orthorhombic ZnGeN2 [Pna2_1, orthorhombic], (001)-plane biaxial strain: +0.75% | SOGGA11 | calculated energy gap 2.04 eV [experiment: unstrained ZnGeN2 (beta-NaFeO2-type orthorhombic, Pna21): band gap = 3.4 eV (powder, UV-vis diffuse reflectance)]
rhombohedral Mg2GeZn2O5 [R3m, rhombohedral], fixed Mg2CdZn2O5 cell | r2SCAN meta-GGA | calculated Eg (direct) 1.244 eV
3R-WS2, applied [11-20]–[0001] shear of +4.5% | HSE06+D3 (remark: without LO-TO splitting) | ω_max(Γ) 457 1/cm [experiment: WS2 (P63/mmc): highest zone-centre phonon = 438 cm⁻¹ (at 300 K, by infrared reflectance, on a pressed pellet)]
Mg3V2O8 [Cmce], +1% biaxial strain in the (100) plane | r2SCAN meta-GGA | static k value 9.2 [experiment: unstrained Mg3V2O8 (Cmce): static permittivity = 9.4 (ceramic, microwave frequency)]
monoclinic cesium sodium silver fluoride Cs2Na3AgF6 [C2, monoclinic] | SevenNet-l3i5 (machine-learned potential) (remark: without LO-TO splitting) | ω_max(Γ) 319 1/cm
trigonal rhodium mercury antimonide Rh3Hg2Sb [P-3m1, trigonal] | DFT-LDA | density of electronic states g(E) within roughly 0.2 eV on either side of the Fermi level 0.737 states/eV per atom
trigonal MgCd2S2Te [P3m1, trigonal], P = 1.5 GPa | evGW@r2SCAN | calculated energy gap 1.39 eV
hexagonal Mn3Ge, -1.5% [0001] uniaxial strain | HSE06 hybrid DFT | volume per atom 16.4 Å3/atom
cubic silver niobium sulfide Ag3NbS4 [P-43m, cubic] | DFT (PBEsol) (remark: without LO-TO splitting) | ω_max(Γ) 387 1/cm
orthorhombic gallium aluminum nitride Ga5AlN6 [Cmmm, orthorhombic], +2% biaxial strain parallel to (001), zero out-of-plane strain | r2SCAN meta-GGA | mean nearest-neighbour distance 2.092 Å | minimum distance from Al to its nearest neighbors 2.086 Å | longest Al bond length in the first coordination shell 2.136 Å
rhombohedral lithium scandium bismuth oxide LiSc2BiO6 [R3, rhombohedral] | DFT (PBEsol) | static k value 17.3
Mg7Se3Te4 [R3m] | DFT (PBEsol) | hole effective mass (harmonic mean over directions) 0.529 m0
tetragonal potassium indium bromide K4InBr5 [I4/m, tetragonal] | r2SCAN meta-GGA | electron effective mass m* 0.52 m0
tetragonal barium aluminum selenide BaAl2Se4 [I4/m, tetragonal], fixed BaFe2Se4 cell | r2SCAN meta-GGA | lowest q = 0 optical phonon frequency ν_opt (minus sign if imaginary) 15.48 1/cm
tetragonal lead aluminum niobium oxide Pb2AlNbO6 [I4/m, tetragonal] | HSE06 hybrid DFT | calculated energy gap 3.65 eV
monoclinic H4CuO2Br2 [C2/m, monoclinic] | PBEsol+U (remark: not the ground state; doubtful) | electron effective mass m* 1.74 m0